Simulation summary

Calculations on LiPt2 (Fd-3m) with GGA-PBE yield a cell volume per atom of 17.1 Å³/atom. Experiment gives LiPt2 (Fd-3m) a volume of 18.29 Å³/atom (diffraction).
With r2SCAN+SOC, we obtain for a sheet of LaTe₂I₂ (remark: doubtful: it includes the strain energy of another functional's geometry) an enthalpy of formation of -1.29 eV per atom.
Calculations on Ba2YNi4O8 (Cmmm) with GGA-PBE yield a DOS within ~0.4 eV of E_F of 0.581 states/eV per atom, a spin polarization near E_F of -30.87 % and a highest spin moment of any atom of 0.385 Bohr magnetons.
Calculations on CuZr (Cmcm) (+3% uniaxial strain along [001]) with GGA-PBEsol yield a DOS within ~0.2 eV of E_F of 0.996 states/eV per atom, an average Fermi velocity of 2.290 10⁵ m/s, a strain energy E_s of 6.317 meV/atom and a uniaxial tensile stress (negative in compression) of 4.055 GPa.
Calculations on rhombohedral NaGaSeTe (R3m) with rev-vdW-DF2 yield a cell volume per atom of 31.4 Å³/atom.
With DFT-LDA, we obtain for orthorhombic LiLa₄CuO₈ (Cmmm) (+1.6% uniaxial strain along [100]) (remark: doubtful) a computed min. direct gap of 0.814 eV.
With DFT-LDA, we obtain for Pb2SiGe3 (P3m1) (on the lattice of Sn2SiGe3) a DOS within ~0.2 eV of E_F of 0.111 states/eV per atom.
With GGA-PBEsol, we obtain for PtCuAl (P3m1) an incompressibility of 169 GPa.
Calculations on CsNaPb2I6 (P4/mmm) with PBE0 yield a computed min. direct gap of 2.596 eV.
Calculations on olivine-type Mg₂SnS₄ with HSE06@PBE yield a computed band gap of 3.10 eV. Measurements on it find a band gap of 2.05 eV (orthorhombic, approximate).
Calculations on monoclinic Pb₃HgSe₄ (Pm) with GGA-PBE (remark: doubtful: it includes the strain energy of another functional's geometry) yield an enthalpy of formation of -0.36 eV per atom.
With MACE-MPA-0 (machine-learned potential), we obtain for rhombohedral MgGa₂As₂ (R3̄m) (remark: without LO-TO splitting) a maximum zone-center phonon frequency (no LO-TO splitting) of 237 cm^-1.
With PET-OMat-S (machine-learned potential), we obtain for orthorhombic Ga₂AlN₃ (Imm2) (+1% uniaxial strain along [010]) a strain energy E_s of 1.081 meV/atom and a uniaxial tensile stress (negative in compression) of 2.948 GPa.
Calculations on orthorhombic WMo (Cmme) (-0.75% biaxial strain in the (001) plane) with GGA-PBEsol yield a distance from tungsten to the furthest atom in its first coordination sphere of 2.740 Å and a perpendicular strain ε_⊥ along the (001) normal of 0.684 %.
With DFT-LDA, we obtain for CuAlBr4 (Cmmm) (remark: doubtful: it includes the strain energy of another functional's geometry) an enthalpy of formation of -1.01 eV per atom.
Calculations on rhombohedral TaNb₃Co₈ (R3m) (+1.5% biaxial strain in the (0001) plane) with CHGNet 0.3.0 (machine-learned potential) yield a cell volume per atom of 12.9 Å³/atom.
With GGA-PBE, we obtain for tetragonal LaSi₂TaO₈ (I4̄m2) (remark: doubtful) an electron effective mass of 2.37 mₑ.
Calculations on rhombohedral SiGe (R3̄m) with GGA-PBE yield a cell volume per atom of 22.1 Å³/atom.
With r2SCAN meta-GGA, we obtain for orthorhombic Ca₂Ge (Pnma) (-0.5% biaxial strain in the (001) plane) a distance from germanium to the furthest atom in its first coordination sphere of 3.568 Å and a perpendicular strain ε_⊥ along the (001) normal of 0.359 %.
With GGA-PBEsol, we obtain for rhombohedral YAlN₂ (R3̄m) a ρ_calc of 5.295 g/cm³, a mean nearest-neighbour distance of 2.201 Å, an a of 3.195 Å, a cell length c of 15.32 Å and a mean distance d_avg of the 6 nearest atoms from the Al site of 2.154 Å.
Calculations on tetragonal ScCu₂PS₂ (I4/mmm) (-1% uniaxial strain along [100]) with GGA-PBEsol yield a cell length c of 15.84 Å, a ρ_calc of 4.187 g/cm³, a mean nearest-neighbour distance of 2.387 Å, a shortest S–neighbor distance in the first coordination shell of 2.287 Å and a distance from sulfur to the furthest atom in its first coordination sphere of 2.584 Å.
Calculations on trigonal SnGe (P3m1) (-1.2% uniaxial strain along [0001]) with GFN1-xTB (tight binding) yield a strain energy E_s of 1.148 meV/atom and a uniaxial tensile stress (negative in compression) of -0.903 GPa.
Calculations on rhombohedral KLiTa₂O₆ (R3) with HSE06@PBE yield a computed min. direct gap of 4.671 eV.
Calculations on hexagonal Sn₃Si₃N₈ (P6̄) with GGA-PBEsol yield a cell volume per atom of 13.1 Å³/atom.
Calculations on monoclinic K₂SnBr₆ (-1.5% biaxial strain in the (001) plane, other dimensions held) with r2SCAN+rVV10 yield a computed min. direct gap of 2.158 eV.
With PBEsol+U, we obtain for trigonal CsVMo₂O₈ (P3̄m1) a cell volume per atom of 18.5 Å³/atom. Measurements on CsVMo2O8 (P-3m1) find a volume of 18.45 Å³/atom (diffraction).
Calculations on monoclinic Ge₃Si₃N₈ (Pm) (at 2 GPa) with PBE0 yield a computed min. direct gap of 5.745 eV.
With GGA-PBEsol, we obtain for monoclinic PbS₂O₅ (P2₁/c) (+3% biaxial strain in the (001) plane) (remark: doubtful) an electron effective mass of 1.49 mₑ.
With HSE06@PBE, we obtain for Li2TaNbO6 (R3) (-2.25% uniaxial strain along [0001]) a computed band gap of 5.51 eV.
Calculations on tetragonal HfZrCrN₃ (I4mm) with MACE-MPA-0 (machine-learned potential) yield a cell volume per atom of 11.1 Å³/atom.
With PBE+D3(BJ), we obtain for hexagonal WVS₂Se₂ (P6̄m2) an a of 3.217 Å, a cell length c of 12.10 Å, a ρ_calc of 6.996 g/cm³ and a mean nearest-neighbour distance of 2.443 Å.
Calculations on tetragonal Ta₃Ge₅ (P4/mmm) with PET-OMAD-S (machine-learned potential) yield an elastic tensor component C11 of 108.6 GPa, an elastic tensor component C12 of 199.7 GPa, an elastic tensor component C13 of 132.8 GPa, an elastic tensor component C33 of 198.0 GPa and an elastic tensor component C44 of 52.01 GPa.